DFT results

| compound | symmetry | system | method | remark | result | lab value |
|---|---|---|---|---|---|---|
| cassiterite (SnO2) | - | - | PET-OMat-S+D3(BJ) (machine-learned potential) | - | cell volume per atom 12.4 A^3/atom | volume 11.91 Å³/atom (diffraction) |
| PbHg2S3 | Cc, No. 9 | - | GGA-PBEsol | - | Debye temperature from elastic constants 115.7 K | - |
| FeB-type ZrGe | - | - | r²SCAN | - | mean density of states in a window of roughly ±0.2 eV centred on EF 0.229 states/eV per atom | - |
| Ga4Al2N3P3 | P3m1, No. 156 | - | PET-OMAD-S (machine-learned potential) | - | ΔHf -0.48 eV atom⁻¹ | - |
| CsIBr2 | P63/mmc, No. 194 | - | LDA | - | ΔHf -1.25 eV atom⁻¹ | - |
| HfPtNi2 | P4/mmm, No. 123 | cell parameters taken from HfPtPd2 | r²SCAN | - | lowest optical phonon frequency at Γ (imaginary shown as negative) 78.66 1/cm | - |
| B2 NiMn | - | +3% [111] uniaxial strain | r²SCAN-L | - | cell volume per atom 12.6 A^3/atom | unstrained NiMn (Pm-3m): volume 13.23 Å³/atom (diffraction) |
| CsLaS2O8 | P-3m1 | - | LDA | - | cell volume per atom 18.4 A^3/atom | CsLaS2O8 (P21/c): volume 15.53 Å³/atom (diffraction) |
| MgO2 | Pa-3 | - | PBEsol+D3(BJ) | without LO-TO splitting | top zone-centre optical mode 914 1/cm | - |
| Sc2AlN3 | P2/m, No. 10 | - | PET-OMAD-S (machine-learned potential) | without LO-TO splitting | top zone-centre optical mode 735 1/cm | - |
| MoN | P63/mmc | -0.5% uniaxial strain along [0001] | LDA (VWN) | - | mean density of states in a window of roughly ±0.2 eV centred on EF 0.388 states/eV per atom | - |
| LiBaBi | P63/mmc | - | r²SCAN | - | volumetric mass density 5.837 g/cm3; mean nearest-neighbour (NN) spacing 3.161 Å; unit-cell edge length a 5.007 Å; unit cell dimension c 9.258 Å; avg. NN distance at the Bi site (3 neighbors) 2.891 Å | a = 4.992 Å (single crystal, 200 K, single-crystal X-ray diffraction) |
| ordered Hf0.5Zr0.5SnO4 | C2, No. 5 | - | r²SCAN | - | ΔHf -2.75 eV atom⁻¹ | - |
| YRh2Ga3 | P6/mmm, No. 191 | - | r²SCAN | - | mean density of states in a window of roughly ±0.2 eV centred on EF 0.523 states/eV per atom; intraband plasma frequency ωp (isotropic average) 4.435 eV; ħω_p,ab 3.571 eV; unscreened plasma frequency along c 5.788 eV; direction-averaged resistivity scaling figure of merit (ρ0λ) 13.53 10⁻¹⁶ Ω m²; (ρλ)_ab 18.61 10⁻¹⁶ Ω m² | - |
| Mg2Hg2Te3Se | Cm | - | GGA-PBEsol | - | polycrystalline longitudinal sound velocity 3.137 km s⁻¹; isotropic aggregate VS 1.495 km s⁻¹; Debye temperature from elastic constants 157.6 K | - |
| ordered MgHf0.5Ti0.5O3 | R3, No. 146 | - | HSE06 | - | volumetric mass density 5.696 g/cm3; mean nearest-neighbour (NN) spacing 1.967 Å; unit-cell edge length a 5.179 Å; unit cell dimension c 13.96 Å; average distance from Ti to its 6 nearest neighbors 1.981 Å; average distance from Hf to its 6 nearest neighbors 2.089 Å | - |
| Cd2SSe | P-4m2 | - | M11-L | - | calculated Eg (direct) 1.361 eV | - |
| GdAlO3 | R-3c, No. 167 | - | PBEsol+U+D4 | - | net spin moment 1.40 μB/atom | - |
| Ca2FeO3 | P-3m1, No. 164 | - | r²SCAN | - | volumetric mass density 4.156 g/cm3; mean nearest-neighbour (NN) spacing 2.282 Å; unit-cell edge length a 3.293 Å; unit cell dimension c 7.830 Å; avg. NN distance at the Fe site (6 neighbors) 2.206 Å | - |
| HgSbAs | R3m, No. 160 | - | PET-OMat-S (machine-learned potential) | doubtful: it relaxed to a cell whose proportions differ from the given one's by over 8% | lowest optical phonon frequency at Γ (imaginary shown as negative) 32.54 1/cm | - |
| InGeS3 | P-31m, No. 162 | - | r²SCAN+D3(BJ) | - | cell volume per atom 22.8 A^3/atom | - |
| Rh2InSn3 | Fmm2, No. 42 | - | GGA-PBEsol | - | mean density of states in a window of roughly ±0.4 eV centred on EF 0.443 states/eV per atom; G_Hill 55.82 GPa; VRH-averaged elastic modulus E 145.8 GPa; max. Γ phonon freq. (computed cell) 232.0 1/cm; ΔE_mix vs. I4/mcm RhSn2 and I4/mcm RhIn2 -5.800 meV atom⁻¹; ν (Hill average) 0.306 | - |
| W2NbC2Si | Cm, No. 8 | - | rev-vdW-DF2 | doubtful: the cell isn't fully relaxed | cell volume per atom 12.5 A^3/atom | - |
| Sc2Ag3 | I4/mmm | - | GGA-PBEsol | without LO-TO splitting | top zone-centre optical mode 232 1/cm | - |
| Rb2PdS2 | Immm, No. 71 | - | r²SCAN+D3(BJ) | - | mean electronic dielectric constant ε∞ 5.097; long-wavelength refractive index n∞ averaged over polarisation directions 2.258 | - |
| InAl4N5 | R-3m | - | PET-OMat-S+D3(BJ) (machine-learned potential) | - | C44 155.2 GPa; ν (Hill average) 0.235; polycrystalline longitudinal sound velocity 9.520 km s⁻¹; isotropic aggregate VS 5.606 km s⁻¹; Debye temperature from elastic constants 887.1 K | - |
| Ba3GeSe5 | I4/mcm, No. 140 | - | M06-2X | - | calculated Eg (direct) 4.196 eV | - |
| MoIrPt8 | P4/m, No. 83 | - | GGA-PBEsol | - | calculated VBM–CBM gap 0.00 eV | - |
| ordered Mg0.25Zn0.75Se0.75Te0.25 | P3m1, No. 156 | under biaxial strain of -0.5% in the (11-20) plane | PET-OMAD-S (machine-learned potential) | without LO-TO splitting | top zone-centre optical mode 301 1/cm | - |
| Ba3La | Pmm2 | on the lattice of Ba3Sr | GGA-PBEsol | doubtful | avg. Fermi velocity vF 1.806 10⁵ m/s | - |
| Sr3Bi2S4Te2 | R-3m, No. 166 | - | HSE06+D3(BJ) | - | ΔHf -1.55 eV atom⁻¹ | - |
| HfGeSe4 | I41/a, No. 88 | -1.2% [100] uniaxial strain | SevenNet-0 (machine-learned potential) | - | energy relative to the unstrained structure 0.635 meV atom⁻¹; uniaxial stress σ (positive in tension) -0.728 GPa | - |